{"compound": "CoNiCu", "space_group": "Imm2", "system": "(100) surface, 3.7 Å film", "method": "PBEsol", "magnetic moment [μB/atom]": 0.89}
{"compound": "Co", "system": "(0001) film, about 12 Å thick", "method": "PBEsol", "magnetic moment [μB/atom]": 1.64}
{"compound": "CsCl-type NiMn (1 1 0) surface", "system": "10.1 Å film", "method": "revPBE", "magnetic moment [μB/atom]": 2.20}
{"compound": "monoclinic Co₃Ir₆Ag₂Cu", "space_group": "#6", "method": "PBEsol", "magnetic moment [μB/atom]": 0.41}
{"compound": "NiCu", "space_group": "P4/nmm", "system": "(001) surface, 21.1 Å film", "method": "PBE", "magnetic moment [μB/atom]": 0.21}
{"compound": "NiCu₂", "system": "slab model of the (010) surface, about 7 Å thick, with Ag for the outermost Cu", "method": "PBE", "magnetic moment [μB/atom]": 0.04}
{"compound": "tetragonal VCr₂O₆ (0 0 1) surface", "space_group": "#136", "system": "4.3 Å film", "method": "RPBE", "magnetic moment [μB/atom]": 0.56}
{"compound": "BiAsFeAlO6", "space_group": "R3", "method": "PBE", "magnetic moment [μB/atom]": 0.50}
{"compound": "BaCo2As2", "space_group": "I4/mmm", "system": "(101) surface, 11.1 Å film", "method": "PW91", "magnetic moment [μB/atom]": 0.07}
{"compound": "rhombohedral MnBiSbTe₄", "space_group": "#160", "system": "freestanding sheet, 2 layers", "method": "PBE+D3(BJ)", "magnetic moment [μB/atom]": 0.71}
{"compound": "Be3Mn", "space_group": "Pm-3m", "system": "(111) surface, 11.2 Å film", "method": "PBEsol", "magnetic moment [μB/atom]": 0.09}
{"compound": "hexagonal RhCo (112̄0) surface", "space_group": "#187", "system": "7.9 Å film", "method": "LDA", "magnetic moment [μB/atom]": 1.15}
{"compound": "cubic Co₃NiH₄", "space_group": "#221", "method": "r²SCAN", "magnetic moment [μB/atom]": 0.57}
{"compound": "C1b NiMnSb (1 1 0) surface", "system": "8.3 Å film", "method": "PBEsol", "magnetic moment [μB/atom]": 1.33}
{"compound": "MnSb4", "system": "(110) film, about 8 Å thick", "method": "PBE", "magnetic moment [μB/atom]": 0.68}
{"compound": "CoPt", "system": "slab model of the (001) surface, about 9 Å thick ({10-10} on the underlying hexagonal axes), with Rh for the outermost Pt", "method": "PBE", "magnetic moment [μB/atom]": 1.31}
{"compound": "1T-chromium ditelluride", "method": "PBEsol", "magnetic moment [μB/atom]": 0.82, "expt.": "saturation moment per atom = 0.5667 μB"}
{"compound": "CoNi", "space_group": "R-3m", "system": "(10-10) surface, 3.5 Å film", "method": "PBEsol", "magnetic moment [μB/atom]": 1.24}
{"compound": "MnPtAs", "space_group": "F-43m", "system": "(110) surface, 8.4 Å film", "method": "PBEsol", "magnetic moment [μB/atom]": 1.33}
{"compound": "MoNiSi", "space_group": "F-43m", "system": "(110) surface, 9.9 Å film", "method": "PBE", "magnetic moment [μB/atom]": 0.31}
{"compound": "VPtSi", "space_group": "F-43m", "system": "(110) surface, 8.2 Å film", "method": "PBE", "magnetic moment [μB/atom]": 0.33}
{"compound": "tetragonal K₂Na₄MnCl₈", "space_group": "#139", "method": "PBEsol", "magnetic moment [μB/atom]": 0.33}
{"compound": "tetragonal CoCuAl₂ (1 1 0) surface", "space_group": "#123", "system": "8.0 Å film", "method": "rev-vdW-DF2", "magnetic moment [μB/atom]": 0.03}
{"compound": "tetragonal CrTi₃ZrN₅", "space_group": "#107", "method": "PBEsol", "magnetic moment [μB/atom]": 0.24}